Computed values

ScGaZnO$_4$ (space group Imma, #74) was studied in SevenNet-0 (machine-learned potential), where its bulk modulus equals 150 GPa.
Within rev-vdW-DF2, hexagonal Co$_2$Ge (space group P6$_3$/mmc, #194) is found to have a volume of 12 Å³ per atom.
Within PBEsol, PdNi$_6$ (space group Immm, #71) (+1.6% (010) biaxial strain) is found to have a magnetic moment of 0.6 μB per atom.
Within PET-OMAD-S (machine-learned potential), Na$_2$CdSnSe$_4$ (space group C2/m, #12) (-2.25% (010) biaxial strain) is found to have an energy relative to the unstrained cell of 5.731 meV/atom and a mean in-plane stress, positive in tension of -1.756 GPa.
HfSn$_3$Se$_8$ (space group I$\bar{4}$2m, #121) (-0.75% (001) biaxial strain) was studied in PET-OMAD-S (machine-learned potential), where its energy relative to the unstrained cell equals 0.869 meV/atom and its mean in-plane stress, positive in tension equals -0.774 GPa.
When unstrained AlN (zincblende, F-43m) is measured, the band gap is 5.34 eV. Within HSE06, cubic zinc blende AlN (at the lattice parameters of GaN) is found to have a theoretical band gap of 4.5 eV.
Experimentally, C (Fd-3m) has a transverse speed of sound of 12.35 km/s (295 K, Voigt-Reuss-Hill average of measured elastic constants). Experimentally, C (diamond, Fd-3m) has a Poisson's ratio of 0.07 (CVD), a microindentation hardness of 100 GPa and a longitudinal speed of sound of 18 km/s (293 K). hexagonal diamond (C) was studied in PBEsol, where its elastic constant C33 equals 1346 GPa, its elastic constant C44 equals 464.6 GPa, its Poisson's ratio (Hill average) equals 0.077, its Vickers hardness (empirical estimate) equals 80.91 GPa, its longitudinal speed of sound in a polycrystal equals 18.13 km/s and its transverse speed of sound in a polycrystal equals 12.28 km/s.
Within r2SCAN+D4, a nanosheet of Sb$_2$Se$_2$Te (uniaxially strained in-plane by +2.25%, normal to a shortest lattice vector) is found to have an ionization energy of 5.7 eV.
Within PBE, Ga$_5$P$_4$As (space group R3m, #160) is found to have a hole mass (harmonic mean over directions) of 0.185 m_e.
CdZn$_5$O$_6$ (space group P3m1, #156) (+1% (0001) biaxial strain) was studied in PBE, where its strain normal to the (0001) plane equals -0.885 %.
Within PBEsol, hcp Au (space group P63/mmc) (remark: doubtful) is found to have a mean distance to the nearest neighbour of 2.877 Å and a mean distance from the Au site to its 12 nearest neighbours of 2.904 Å.
When InAs (F-43m) is measured, the shear modulus is 28 GPa and the Young's modulus is 74 GPa. rock salt InAs (space group Fm$\bar{3}$m, #225) was studied in LDA, where its density of states within about 0.2 eV of the Fermi level equals 0.551 states/eV per atom, its mean Fermi velocity equals 8.730 10⁵ m/s, its shear modulus (Hill average) equals 31.64 GPa, its Young's modulus (Hill average) equals 83.33 GPa, its elastic constant C11 equals 159.2 GPa and its elastic constant C12 equals 34.10 GPa.